Simulation summary

| formula | symmetry | case | method | remark | highest zone-center phonon frequency [cm⁻¹] | lab value |
|---|---|---|---|---|---|---|
| 3C-SiC | F-43m | -1.5% uniaxial strain along [001], other dimensions held | PBE+D3(BJ) | without LO-TO splitting | 810 | unstrained SiC (3C (zinc blende), F-43m): highest zone-centre phonon = 797.5 cm⁻¹ (292 K, FTIR reflectance) |
| CsCl-type RuSc | - | - | TPSS | without LO-TO splitting | 224 | - |
| Al12CuRu | Amm2, no. 38 | - | PET-OMat-S (machine-learned potential) | without LO-TO splitting | 415 | - |
| Cu2InO4Sc | P2/m, no. 10 | - | GGA-PBEsol | without LO-TO splitting | 671 | - |